[MACE-MPA-0 (machine-learned potential)] Ca2ZnCdP2 (P2/m, monoclinic): enthalpy of formation = -0.7 eV per atom
[DFT-PBEsol] MnP-type RhSb, (001) surface plane, 9.5 Å film: density of states within about 0.2 eV of the Fermi energy = 0.429 states/eV per atom
[DFT-HSE06] LiNbO3-type zinc metastannate (R3c, rhombohedral): calculated largest energy gap near the Fermi level = 3.200 eV, calculated highest occupied to lowest unoccupied eigenvalue gap = 3.200 eV; vs lab value: band gap = 3.4 eV
[SevenNet-0 (machine-learned potential)] MgNi5P2 (Immm, orthorhombic), (010) surface plane, 12.7 Å film: E_surf = 1.5 J/m2
[DFT-r2SCAN] LaNbO4 (I41/a), (101) surface, 9.7 Å film: calculated minimum direct band gap = 4.671 eV; vs lab value: bulk LaNbO4 (monoclinic fergusonite, C2/c): band gap = 4.35 eV (powder, UV-vis diffuse reflectance)
[vdW-DF-C09] Lu2Pt (Pnma, orthorhombic), (010) surface plane, 9.2 Å film: work function = 2.7 eV
[r²SCAN+rVV10] TaNb14Rh (P4/mmm, tetragonal), neutral Nb vacancy defect (site 3 of 5), 32-atom cell: density of states within about 0.4 eV of the Fermi energy = 1.024 states/eV per atom
[DFT-PBEsol] NaBaHfNbO6 (F-43m, cubic), substitutional W on the Nb site, 1 in 4 (remark: doubtful: two programs disagree under PBEsol): total magnetic moment per cell = 0.325 μ_B
[HSE12] BaAg2 (Cmmm, orthorhombic), substitutional In on the Ag site, 1 in 16: density of states within about 0.4 eV of the Fermi energy = 0.410 states/eV per atom
[DFT-r2SCAN] Cd3PbSSeTe2 (Fmmm, orthorhombic): average distance d_avg from Cd to the 6 nearest atoms = 2.962 Å
[DFT-HSE06] Y4Ir7Ge6 (Im-3m, cubic), neutral Ge on the Ir site (4-fold site), 34-atom cell: density of states within about 0.4 eV of the Fermi energy = 0.197 states/eV per atom
[r²SCAN+D3(BJ)-ATM] Al3BN2P2 (P3m1, trigonal), (11-20) surface plane, 4.9 Å film: ionization potential (IP) = 5.5 eV
[DFT (LDA)] InAlPSb (Cc), (010) surface, 17.0 Å film (remark: doubtful: it includes the strain energy of another functional's geometry): E_surf = 0.7 J/m2
[r²SCAN+D3(BJ)] CsI2Br (cesium bromodiiodide) (Pnma, orthorhombic): calculated largest energy gap near the Fermi level = 2.203 eV, calculated highest occupied to lowest unoccupied eigenvalue gap = 2.203 eV
[DFT-r2SCAN] SrLaAg10 (Pmmm, orthorhombic), substitutional Pd on the Ag site (site 2 of 5), 1 in 20: a = 4.616 Å, b-axis lattice constant = 5.665 Å, unit-cell edge length c = 9.733 Å, average nearest-neighbor distance at the 8-coordinate dopant site = 2.809 Å, ΔV/V (per-atom volumes) = -0.996 %
[DFT-PBEsol] LaRu2Ga2 (I4/mmm, tetragonal): density of states within about 0.4 eV of the Fermi energy = 0.844 states/eV per atom
[DFT-HSE06] TaWMo (I4mm, tetragonal), (110) surface plane, 13.5 Å film: work function = 4.7 eV
[r²SCAN+SOC] KZrSe2F (P21/m, monoclinic): calculated VBM–CBM gap = 1.5 eV
[DFT-r2SCAN] FeRh4AuGa2 (P4/mmm), neutral Ga vacancy (next to 4 Au and 8 Rh), 32-atom cell: density of states within about 0.4 eV of the Fermi energy = 0.683 states/eV per atom, spin polarisation in the vicinity of the Fermi level = -17.44 %, maximum site-projected spin moment = 3.327 μ_B
[HSEsol] γ′-trinickel aluminide (Pm-3m, cubic): magnetic moment = 0.3 μ_B/atom; vs lab value: saturation moment per atom = 0.0563 μB (magnetization measurement)
[optB88-vdW] chalcopyrite copper indium telluride, substitutional Ge on the Cu site, 1 in 8: calculated highest occupied to lowest unoccupied eigenvalue gap = 0.000 eV
[optB86b-vdW] IrP2 (P21/c): calculated largest energy gap near the Fermi level = 0.650 eV, calculated highest occupied to lowest unoccupied eigenvalue gap = 0.650 eV; vs lab value: optical gap = 1.1 eV (300 K, direct)
[HISS] Nb3MoCN2 (Immm, orthorhombic), (100) surface plane, 10.9 Å film (remark: doubtful: it includes the strain energy of another functional's geometry): E_surf = 1.9 J/m2
[DFT-PBEsol] SrCr2As2 (I4/mmm, tetragonal), neutral native Cr interstitial, 25-atom cell (remark: not the ground state; doubtful): density of states within about 0.4 eV of the Fermi energy = 0.828 states/eV per atom, spin polarisation in the vicinity of the Fermi level = 9.36 %, total magnetic moment per cell = 14.14 μ_B, maximum site-projected spin moment = 1.890 μ_B
[DFT-r2SCAN] chalcopyrite AgGaS2 (I-42d), Y substituting for Ag, 1 in 16: a = 5.784 Å, unit-cell edge length c = 10.46 Å, average nearest-neighbor distance at the 4-coordinate dopant site = 2.650 Å, ΔV/V (per-atom volumes) = 1.644 %
[DFT (LDA)] Zr3Fe (P4/mmm, tetragonal), (110) surface plane, 4.5 Å film: density of states within about 0.2 eV of the Fermi energy = 1.402 states/eV per atom
[DFT-PBEsol] TiAlCl6 (R-3, rhombohedral): magnetic moment = 0.1 μ_B/atom
[r²SCAN+D3(BJ)] MgAsSe3 (R-3, rhombohedral) (remark: doubtful): harmonic average of the effective mass of holes over crystal directions = 0.894 m_0
[DFT-r2SCAN] HfZr4Nb2N7 (Cm, monoclinic), neutral N vacancy defect (site 4 of 7), 42-atom cell: mean outward NN displacement Δr around the defect = -0.014 Å, maximum host-atom displacement = 0.109 Å
[DFT-r2SCAN] A15 V3Pt (Pm-3n), Co substituting for Pt, 1 in 8: energy of substitution = 1.3 eV
[DFT-r2SCAN] Y2MnSe4 (Fd-3m, cubic), neutral Cu in an interstitial position, 28-atom cell (remark: doubtful: the moment doesn't fit the electron count, so bands are partly filled on this k-mesh): calculated largest energy gap near the Fermi level = 1.041 eV, calculated highest occupied to lowest unoccupied eigenvalue gap = 0.000 eV
[DFT-PBEsol] YMnFeGe2, (100) film, about 8 Å thick, with Re for the outermost Mn: density of states within about 0.2 eV of the Fermi energy = 0.665 states/eV per atom, spin polarisation in the vicinity of the Fermi level = -4.41 %, maximum site-projected spin moment = 1.976 μ_B